DFT results

B2 MgAg (+1.5% biaxial strain in the (111) plane) was studied in EAM (force field), where its volume equals 20.1 Å³ per atom. Experiment gives unstrained MgAg (Pm-3m) a volume of 16.85 Å³/atom (diffraction).
Al4PAs2Sb [#6] was studied in DFT-HSE06, where its calculated band gap equals 1.41 eV.
Within r2SCAN+rVV10, RbLi4La [#191] (-3% uniaxial strain along [0001]) is found to have a volume of 36.1 Å³ per atom.
Within DFT-PBE, rock-salt SiC [Fm-3m] (remark: doubtful: it includes the strain energy of another functional's geometry) is found to have a formation energy of 0.52 eV per atom. As measured, SiC (β, cubic, F-43m) has a formation enthalpy of -65.3 kJ/mol (298 K).
GeSi5 [#44] (+3% uniaxial strain along [001]) was studied in CHGNet 0.3.0 (machine-learned potential), where its lowest optical phonon at the zone centre (negative if imaginary) equals 93.73 cm⁻¹.
Mo3Si5C8 [P3m1] was studied in PW91, where its density of states within about 0.4 eV of the Fermi level equals 0.406 states/eV per atom.
VNiCu [Imm2] (+3% uniaxial strain along [001]) was studied in vdW-DF-cx, where its density of states at the Fermi level equals 0.677 states/eV per atom and its mean Fermi velocity equals 3.403 10⁵ m/s.
InGaTe2 [P-6m2] was studied in DFT (LDA), where its formation energy equals -0.28 eV per atom.
CoV2RuO6 [#146] (-1% biaxial strain in the (0001) plane) was studied in DFT-r2SCAN (remark: doubtful), where its volume equals 9.9 Å³ per atom.
Within revTPSS, LiBiO3 [#167] is found to have a volume of 12.2 Å³ per atom.
Within DFT-PBE, BaSn2S3 [#63] is found to have a volume of 32.0 Å³ per atom. In the lab, BaSn2S3 (P21/m) shows a volume of 26.70 Å³/atom (diffraction).
Within PET-OMAD-S (machine-learned potential), ReO3-type WO3 (-0.8% biaxial strain in the (111) plane) is found to have an energy relative to the unstrained cell of 1.616 meV/atom and a mean in-plane stress, positive in tension of -2.341 GPa.
IrNiSi4 [#123] was studied in PET-OMat-S (machine-learned potential), where its shear modulus (Hill average) equals 41.32 GPa, its Young's modulus (Hill average) equals 114.2 GPa, its elastic constant C11 equals 226.3 GPa, its elastic constant C12 equals 103.2 GPa, its elastic constant C13 equals 144.6 GPa and its elastic constant C33 equals 214.5 GPa.
Within DFT-HSE06, ordered Ga0.5Al0.5As [#156] is found to have a calculated band gap of 1.58 eV.
ordered Nb0.25Ta0.75Si [#25] was studied in PET-OMat-S (machine-learned potential), where its formation energy equals -0.30 eV per atom.
GeSi11 [#25] (+1% uniaxial strain along [010]) was studied in Tersoff (force field), where its volume equals 20.3 Å³ per atom.
Ti2WMoAl12 [#123] was studied in EAM (force field) (remark: doubtful: it relaxed to a cell whose proportions differ from the given one's by over 8%), where its bulk modulus equals 64 GPa.
Ti3Co3Ge2Si [#189] was studied in SCAN (remark: doubtful: the average over energy may be far from the value at the Fermi level itself, and can even change the other way), where its density of states within about 0.2 eV of the Fermi level equals 0.622 states/eV per atom.
Pt3NiSi4 [#6] was studied in DFT-PBE, where its volume equals 14.6 Å³ per atom.
AuAg7InGa [#6] was studied in DFT (LDA), where its density of states within about 0.2 eV of the Fermi level equals 0.272 states/eV per atom.
Hf3Ta2S6Se4 [#156] was studied in PBE+D3(BJ), where its formation energy equals -1.30 eV per atom.
ordered Mo0.875W0.125 [#229] (-1% uniaxial strain along [001]) was studied in DFT-PBEsol, where its volume equals 15.3 Å³ per atom.
Within DFT-PBE, Mg3CTe [#221] (-0.8% biaxial strain in the (001) plane) is found to have a volume of 18.0 Å³ per atom.
AsNbO4 [#63] was studied in r2SCAN+rVV10 (remark: doubtful: it includes the strain energy of another functional's geometry), where its formation energy equals -2.15 eV per atom.